Calculated properties

We ran r²SCAN+rVV10 on rutile ruthenium(IV) oxide and found that its volume is 10 Å³ per atom. When RuO2 (P42/mnm) is measured, the volume is 10.45 Å³/atom (diffraction).
When BaIr$_{2}$S$_{4}$ in P2$_{1}$/m (without spin polarization) is calculated with DFT (r2SCAN), the volume is 23 Å³ per atom.
We ran DFT (r2SCAN) on GaTiN in P4/mmm and found that its volume is 13 Å³ per atom.
We ran DFT (r2SCAN) on Sr$_{2}$SnWO$_{6}$ in R$\bar{3}$ and found that its volume is 14 Å³ per atom.